Computed values

Crystal & Symmetry & Case & Theory & Volume [Å^3/atom] & measured \\
\hline
Ni₂CoAlSe₄ & P1 & - & DFT-r2SCAN & 20.9 & - \\
Lu3CuZn2In3H & P-6 & no spin & DFT-r2SCAN & 18.5 & - \\
HfNiP & P6̄m2 & - & DFT-r2SCAN & 14.3 & - \\
HfMn2B4 & Immm & - & DFT-r2SCAN & 9.2 & - \\
Na₃Cu₂(PO₄)₃ & C2/c & - & DFT-r2SCAN & 11.5 & - \\
Ba₂CaWO₆ & C2/m & - & DFT-PBE & 15.2 & Ba2CaWO6 (I4/m): volume = 14.81 Å³/atom (diffraction) \\
ThOs2 & Fd-3m & - & DFT-r2SCAN & 19.0 & volume = 19.04 Å³/atom (diffraction) \\
Na₂PbSn & Fm3̄m & - & DFT-r2SCAN & 26.5 & - \\
Li6SiS4I2 & P21 & - & DFT-r2SCAN & 21.7 & - \\
Cu₃Nb₄O₁₃ & P1̄ & - & DFT-r2SCAN & 14.1 & - \\
LiGdCu₂F₈ & I422 & - & DFT-r2SCAN & 11.9 & - \\
TlBa2IO6 & Fm-3m & - & DFT-r2SCAN & 17.0 & - \\
Cs2GaH4I & P4/nbm & - & DFT-r2SCAN & 26.8 & - \\
Sc₂SiI & P6₃/mmc & - & DFT-r2SCAN & 24.0 & - \\
RbAg₂VS₄ & P4̄2m & - & DFT-PBE & 31.4 & - \\
MnO2 & Fd-3m & - & r2SCAN+U & 10.9 & MnO2 (P42/mnm): volume = 9.24 Å³/atom (diffraction) \\